Simulation summary

| Formula | Space group | Case | Theory | Volume [Å³ per atom] | measured |
|---|---|---|---|---|---|
| LaFeO3 | Imma | at 3 GPa | PBEsol | 11.0 | LaFeO3 (Pnma) at ambient pressure: volume 12.10 Å³/atom (50 K, diffraction) |